Crystal, Space group, Case, Functional, Cell volume per atom [Å³ per atom], experimental value
stannite Cu2CdSnS4, -, pressure: 6 GPa, DFT (r2SCAN), 20, -
BaPtAu4, Cmmm, -, r²SCAN+D3(BJ)-ATM, 21, -
Ba2MgS2Br2, "I4/mmm, #139", -2% isotropic strain within the (100) plane, PET-OMat-S (machine-learned potential), 29, -
V6Mo3MnCr2, "Cmmm, #65", uniaxially strained by -1.2% along [010], DFT (PBEsol), 13, -
Zr3S2Se4, "R3, #146", uniaxially strained by +1% along [0001], HSE06+D3, 25, -
Ag2SO2, "Fdd2, #43", -, DFT (PBEsol), 14, -
ZnSiO3, "P-1, #2", -, BEEF-vdW, 13, ZnSiO3 (C2/c): volume = 11.05 Å³/atom (diffraction)
MgSbAs, "Pna2_1, #33", -, DFT (r2SCAN), 31, -
BaSrTe2, "R3m, #160", -, DFT (PBEsol), 39, -
rock-salt GaN, -, -, WC, 10, GaN (P63mc): volume = 11.52 Å³/atom (diffraction)
MoNiSi, Imma, -, DFT (r2SCAN), 12, -
pyrite-type MgO2, -, -, r²SCAN+D3(BJ)-ATM, 9, -